DFT results

Compound; Space group; Case; Functional; Result; observed
TaSi; No. 62; ε_[001] = +1%, uniaxial; DFT-r2SCAN; "lattice constant a 6.390 Å; lattice constant b 3.807 Å; lattice constant c 5.001 Å; density 11.41 g/cm³; mean distance to the nearest neighbour 2.504 Å; shortest distance from Ta to its first shell of neighbours 2.595 Å"; -
mercuric telluride (HgTe); No. 216; -; DFT-PBEsol; "lattice constant a 6.510 Å; density 7.900 g/cm³; mean distance to the nearest neighbour 2.819 Å; mean distance from Te to its 4 nearest neighbours 2.819 Å"; a = 6.41 Å (zincblende (B3)), density 8.17 g/cm³
beryllia (BeO); No. 136; at 5 gigapascals; DFT-r2SCAN; "lattice constant a 4.572 Å; lattice constant c 2.670 Å; density 2.976 g/cm³; mean distance to the nearest neighbour 1.602 Å; shortest distance from Be to its first shell of neighbours 1.602 Å; longest distance from Be to its first shell of neighbours 1.661 Å"; "BeO (rutile, P42/mnm) at ambient pressure: density 2.69 g/cm³ (high-temperature form, above about 2050 C); BeO (β, P42/mnm) at ambient pressure: a = 4.75, c = 2.74 Å"
AlSiCN; No. 156; under biaxial strain of +3% in the (11-20) plane; DFT-r2SCAN; "lattice constant a 3.151 Å; lattice constant c 5.170 Å; density 3.091 g/cm³; mean distance to the nearest neighbour 1.873 Å; shortest distance from Si to its first shell of neighbours 1.844 Å; longest distance from Si to its first shell of neighbours 1.913 Å"; -
RbAgH₂I₄; No. 23; -; DFT-r2SCAN; "lattice constant a 6.754 Å; lattice constant b 8.821 Å; lattice constant c 9.367 Å; density 4.184 g/cm³; mean distance to the nearest neighbour 2.273 Å"; -
InGa₂P₃; No. 119; at 2 gigapascals; DFT-r2SCAN; "lattice constant a 3.920 Å; lattice constant c 16.76 Å; density 4.478 g/cm³; mean distance to the nearest neighbour 2.382 Å; shortest distance from In to its first shell of neighbours 2.504 Å; longest distance from In to its first shell of neighbours 2.504 Å"; -
KNa₂TlBrCl₃; No. 6; under biaxial strain of -3% in the (001) plane; DFT-HSE06; "lattice constant a 7.213 Å; lattice constant b 4.168 Å; lattice constant c 7.771 Å; density 3.553 g/cm³; mean distance to the nearest neighbour 2.929 Å; shortest distance from Br to its first shell of neighbours 2.958 Å"; -
mazorite (Ba₃P₂O₈); -; -; DFT-r2SCAN; "lattice constant a 5.613 Å; lattice constant c 21.06 Å; density 5.219 g/cm³; mean distance to the nearest neighbour 1.808 Å"; a = 5.6, c = 21 Å, density 5.25 g/cm³
MgHg6Te7; R3m; -0.8% uniaxial strain along [0001]; DFT-r2SCAN; "lattice constant a 4.655 Å; lattice constant c 78.65 Å; density 7.160 g/cm³; mean distance to the nearest neighbour 2.832 Å; shortest distance from Te to its first shell of neighbours 2.798 Å; longest distance from Te to its first shell of neighbours 2.856 Å"; -
SnPt₂Se₆; No. 164; -; r2SCAN+D3(BJ); "lattice constant a 3.756 Å; lattice constant c 16.79 Å; density 7.959 g/cm³; mean distance to the nearest neighbour 2.576 Å; shortest distance from Se to its first shell of neighbours 2.515 Å; longest distance from Se to its first shell of neighbours 2.694 Å"; -
CeCuOTe; P4/nmm; -; DFT-PBEsol; "lattice constant a 4.033 Å; lattice constant c 9.213 Å; density 7.697 g/cm³; mean distance to the nearest neighbour 2.479 Å"; a = 4.15 Å (single crystal, 153 K, single-crystal X-ray diffraction)
HfPdSi; No. 62; -; DFT-PBEsol; "lattice constant a 6.522 Å; lattice constant b 3.849 Å; lattice constant c 7.520 Å; density 11.01 g/cm³; mean distance to the nearest neighbour 2.547 Å"; a = 6.57, b = 3.874, c = 7.565 Å (diffraction, on the paper's own axes)